We ran RS-DDH on Co replacing Pd in PdRb<sub>2</sub>Cl<sub>4</sub>F<sub>2</sub> in C2/m, no. 12 (sublattice concentration 1/4) (remark: doubtful) and found that its theoretical widest band gap in the vicinity of the Fermi level is 2.119 eV. We ran PET-OMat-S (machine-learned potential) on Li substituting for Mg in BaMgAl3 in I-4m2 (1 in 9) and found that its substitutional energy is 0.05 eV. We ran vdW-DF-cx on Cd replacing Rh in SnRhCuSe<sub>4</sub> in Imma, no. 74 (sublattice concentration 1/4) (remark: doubtful) and found that its M<sub>tot</sub> per cell is 0.000 μB and its maximum local spin moment is 0.000 μB. We ran HSE06 on AlGa<sub>3</sub>In<sub>3</sub>Sb<sub>7</sub> in P1, no. 1 and found that its theoretical widest band gap in the vicinity of the Fermi level is 0.653 eV and its theoretical gap between the highest occupied and lowest unoccupied levels is 0.653 eV. We ran PBEsol on AlKS<sub>2</sub>(001) in C2/c, no. 15 (7.6 Å thick film) and found that its EA is 2.68 eV. When Zn<sub>2</sub>CuMgSe<sub>4</sub>(100) in I-42m, no. 121 (14.0 Å thick film) is calculated with LDA (remark: doubtful), the E<sub>vac</sub> − E<sub>F</sub> is 5.30 eV. We ran HSE06 on a (100) thin film of Sn<sub>4</sub>Rh<sub>3</sub> (t ≈ 12 Å, outermost Rh atoms replaced with Ni) and found that its E<sub>vac</sub> − E<sub>F</sub> is 4.08 eV. We ran r2SCAN on a neutral Pd antisite on the Cu site (site 2 of 2) in SnPdCu<sub>2</sub> in Pmn2<sub>1</sub>, no. 31 (32 atoms per supercell, pure elements as reference) and found that its formation energy E<sub>f</sub> is -0.67 eV. We ran PBEsol on Al<sub>2</sub>Ni<sub>3</sub>Co<sub>2</sub> in C2/m, no. 12 and found that its net spin moment is 0.44 μB/atom. When a (10-10) thin film of AlZn<sub>2</sub>PdY<sub>4</sub> (around 7 Å thick, {211} surface in the parent cubic setting, substitutional Ga on the outermost Al sites) is calculated with r2SCAN, the E<sub>vac</sub> − E<sub>F</sub> is 3.19 eV. We ran PBEsol on SmCrO4 in I41/amd and found that its volume per atom is 13.9 Å³ per atom. As measured, it has a volume of 13.92 Å³/atom (diffraction). We ran r2SCAN on Li replacing Ge in beta-germanium nitride in P6<sub>3</sub>/m, no. 176 (sublattice concentration 1/18) and found that its M<sub>tot</sub> per cell is 3 μB and its maximum local spin moment is 0.628 μB. We ran r2SCAN+D3(BJ) on a neutral Te antisite on the Se site (site 2 of 3) in Hg<sub>4</sub>CdSe<sub>3</sub>Te<sub>2</sub> in Cm, no. 8 (30 atoms per supercell, pure elements as reference) (remark: doubtful: it includes the strain energy of another functional's geometry) and found that its formation energy E<sub>f</sub> is 0.10 eV. We ran PBEsol on neutral N at an interstitial site in HgSb<sub>2</sub> in P-3m1, no. 164 (27-atom supercell) and found that its electronic density of states near the Fermi level (within about 0.4 eV) is 0.350 states/eV per atom. When Ni replacing Fe in FeCu<sub>3</sub>S<sub>4</sub> in I-42m, no. 121 (sublattice concentration 1/4) is calculated with r2SCAN, the electronic density of states near the Fermi level (within about 0.4 eV) is 0.575 states/eV per atom, the spin polarization near E<sub>F</sub> is 33.00 %, the M<sub>tot</sub> per cell is 10.29 μB and the maximum local spin moment is 3.384 μB. We ran HSE06 on AuO(110) in P2<sub>1</sub>/c, no. 14 (10.9 Å thick film) and found that its theoretical lowest direct bandgap is 0.878 eV. We ran PBEsol on the (11-20) surface of Sr2FeAuO6 in R-3 (11.2 Å film) (remark: not the ground state) and found that its E<sub>vac</sub> − E<sub>F</sub> is 5.73 eV. When SnRbCsBr<sub>6</sub> in F-43m, no. 216 is calculated with PBEsol, the electron band mass is 0.32 m₀. When the (010) surface of La5FeAg2 in Pbam (6.1 Å film) is calculated with HSE06 (remark: doubtful: it includes the strain energy of another functional's geometry), the surface energy is 0.65 J/m2. We ran PBEsol on Pb<sub>5</sub>SSe<sub>2</sub>Te<sub>2</sub>(010) in C2/m, no. 12 (8.8 Å thick film) and found that its ionization potential is 4.70 eV. We ran r2SCAN on Rb<sub>5</sub>H<sub>3</sub>Cl<sub>2</sub>(100) in C2/m, no. 12 (18.7 Å thick film) and found that its surface energy is 0.26 J/m2. When Ni<sub>5</sub>Pd<sub>2</sub>Co<sub>2</sub> in C2/m, no. 12 is calculated with HSE06 (remark: doubtful: it includes the strain energy of another functional's geometry), the ΔE<sub>f</sub> is -0.12 eV atom⁻¹. When an atomically thin sheet of Ga<sub>3</sub>In<sub>3</sub>STe<sub>5</sub> in Cm, no. 8 (1 monolayer) is calculated with SOGGA (remark: doubtful: it includes the strain energy of another functional's geometry), the ΔE<sub>f</sub> is -0.26 eV atom⁻¹. When a neutral native As interstitial in GaIn<sub>7</sub>As<sub>5</sub>Sb<sub>3</sub> in R3m, no. 160 (48-atom supercell) is calculated with r2SCAN, the theoretical gap between the highest occupied and lowest unoccupied levels is 0.000 eV. When Mo<sub>8</sub>WNb<sub>2</sub>(001) in C2/m, no. 12 (13.6 Å thick film) is calculated with PET-MAD-S 1.6 (machine-learned potential), the surface energy is 3.09 J/m2. We ran r2SCAN on Mn replacing Fe in GaFe<sub>4</sub>Sc in F-43m, no. 216 (sublattice concentration 1/16) and found that its electronic density of states near the Fermi level (within about 0.4 eV) is 0.762 states/eV per atom, its spin polarization near E<sub>F</sub> is -34.19 %, its M<sub>tot</sub> per cell is 36.69 μB and its maximum local spin moment is 3.231 μB. When Al5AsSb4 in Imm2 is calculated with PBEsol+D3(BJ), the electron band mass is 0.36 m₀. When BaMgPt2Zn in I-4m2 is calculated with EV93, the electronic density of states near the Fermi level (within about 0.4 eV) is 0.356 states/eV per atom. When ordered Ag<sub>2</sub>Te<sub>0.5</sub>Se<sub>2.5</sub>(110) in I4/m, no. 87 (6.2 Å thick film) is calculated with PBEsol, the surface energy is 0.51 J/m2. When As substituting for Co in MnCo2Ge in Fm-3m (12.5% As) is calculated with r2SCAN, the a-axis length is 5.822 angstrom, the avg. dopant–NN distance (8 neighbors) is 2.614 angstrom and the volumetric strain based on volume per atom is 7.398 %. We ran HSE06 on the (10-10) surface of Hf2ZrMo3N6 in P-62m (4.4 Å film) and found that its theoretical band gap E<sub>g</sub> is 0.00 eV. We ran r2SCAN+SOC on a neutral Zn antisite on the Si site in Zn<sub>2</sub>CaSrSi<sub>2</sub> in P-3m1, no. 164 (24-atom supercell) and found that its electronic density of states near the Fermi level (within about 0.4 eV) is 0.295 states/eV per atom.